formula; symmetry; measured; functional; volume [Å³/atom]
LiYO2; P6_3/mmc; LiYO2 (P21/c): volume 12.87 Å³/atom (diffraction); MS-PBEl; 15.2
Zn2BeCdS4; P3m1; -; HSE06 hybrid DFT; 19.8